Formula; Symmetry; Case; Theory; Remark; Result; measured
orthorhombic NiSi(001) surface; Pnma; t_film = 8.5 Å; RPBE; -; density of states within about 0.2 eV of the Fermi energy 0.523 states/eV per atom; -
LiAgCl2; P4/mmm; -; PBEsol; -; calculated bandgap energy 1.15 eV; -
Al2O3; R3m; substitutional Cl on the O site (site 2 of 3), site fraction 1/21; PBEsol; -; "cell parameter a 3.043 angstrom; c 17.98 angstrom; mean distance between the dopant and its 4 nearest neighbours 2.325 angstrom; relative change in volume per atom 5.595 %"; -
WP2; C2/m; -; RPBE; -; density of states within about 0.2 eV of the Fermi energy 0.277 states/eV per atom; -
ZrTa5C6; P-3m1; neutral Ta vacancy (site 1 of 3), 36-atom cell, from the pure elements; rev-vdW-DF2; doubtful: it includes the strain energy of another functional's geometry; defect formation enthalpy ΔHf 4.54 eV; -
alpha-Si3N4; P31c; S substituting for N (site 4 of 4), 1 in 16; MS2; doubtful: it includes the strain energy of another functional's geometry; substitutional energy 5.09 eV; -
monoclinic KO3Cl(010) surface; -; t_film = 8.4 Å; r2SCAN; -; calculated smallest direct gap 5.734 eV; bulk KO3Cl (P21/m): band gap 8.0 eV (reflection and photoemission yield spectra)
InGaAl2P4(010) surface; Cm; t_film = 7.9 Å; HSE06@PBE; -; electron affinity (EA) 3.85 eV; -